C16H22N2O4S (P1), P = 2 GPa by r2SCAN+D3(BJ) => volume per atom 8.1 Å^3/atom [expt.: C16H22N2O4S (P1) at ambient pressure: volume 9.77 Å³/atom (173 K, diffraction)]
ordered LaScHf0.5Zr0.5Pt2 (C222) by DFT (r2SCAN) => volume per atom 23.0 Å^3/atom
Fe4AlSi3 (P4/mmm), -1.6% biaxial strain in the (100) plane by DFT (r2SCAN) => volume per atom 10.2 Å^3/atom
Ca2 Cr1 P3 (P-1), (001) biaxial strain, ε = -2% by r2SCAN+rVV10 => volume per atom 19.6 Å^3/atom
Y3ScO6 (R-3) by PET-OMat-S (machine-learned potential) => volume per atom 14.3 Å^3/atom
Cu2 Ge1 S4 Sr1 (I-42m) by SOGGA11 => volume per atom 20.3 Å^3/atom [expt.: Cu2 Ge1 S4 Sr1 (P32): volume 20.81 Å³/atom (diffraction)]
Cd1 Ge1 I4 (C2/m), P = 6 GPa by r2SCAN+rVV10 => volume per atom 30.0 Å^3/atom
Ba3 O8 V2 (R-3m), (0001) biaxial strain, ε = -2% by DFT (r2SCAN) => volume per atom 15.5 Å^3/atom [expt.: unstrained Ba3 O8 V2 (R-3m): volume 15.70 Å³/atom (diffraction)]
ordered In0.25Ga0.75Te0.5Se0.5 (Cm) by PET-OMat-S+D3(BJ) (machine-learned potential) => volume per atom 28.4 Å^3/atom
SnPt3Te8 (P-3m1) by r2SCAN+D3(BJ) => volume per atom 26.1 Å^3/atom
Ag2 Nb1 (Immm) by MS-PBEl => volume per atom 17.0 Å^3/atom
Cs2 O4 U1 (Cmmm), +1% [100] uniaxial strain by hybrid DFT (HSE06) => volume per atom 27.0 Å^3/atom
Ag2 Cr1 F1 Se2 (Pmmn), NM calculation by DFT (r2SCAN) => volume per atom 17.4 Å^3/atom
bcc Ag, +2.4% [001] uniaxial strain by DFT (r2SCAN) => volume per atom 17.4 Å^3/atom [expt.: unstrained Ag (Fm-3m): volume 17.05 Å³/atom (293 K, diffraction)]
Al1 As6 Ga1 In4 (Cm), (001) biaxial strain, ε = -0.8% by DFT-PBEsol => volume per atom 26.1 Å^3/atom
C6 N6 O3 (P21), (001) biaxial strain, ε = +1.5% by rVV10 => volume per atom 12.9 Å^3/atom
Sc3Ga2Al3P8 (Cmm2), -1.6% biaxial strain in the (001) plane by DFT (r2SCAN) => volume per atom 22.1 Å^3/atom
LuVN2 (P63/mmc) by optB88-vdW => volume per atom 10.8 Å^3/atom
Bi2 O6 Pt1 Sn1 (R3) by hybrid DFT (HSE06) => volume per atom 14.3 Å^3/atom
ordered Mo0.125W0.875 (P4/mmm) by BEEF-vdW => volume per atom 16.2 Å^3/atom
CuP2WSe6 (C2) by r2SCAN+rVV10 (remark: doubtful: a missing or small moment may come from starting with too little spin, or none) => volume per atom 22.1 Å^3/atom
Br3 Cd3 Sb1 (Pm-3m), (111) biaxial strain, ε = -2.4% by PET-MAD-S 1.6 (machine-learned potential) => volume per atom 27.5 Å^3/atom
Ge4 Ti1 V1 (F222) by SevenNet-l3i5 (machine-learned potential) => volume per atom 15.5 Å^3/atom
C4H4N8O2 (P21/c), -2.4% [001] uniaxial strain by HSE06+D3 => volume per atom 10.1 Å^3/atom [expt.: unstrained C4H4N8O2 (P21/c): volume 10.03 Å³/atom (153 K, diffraction)]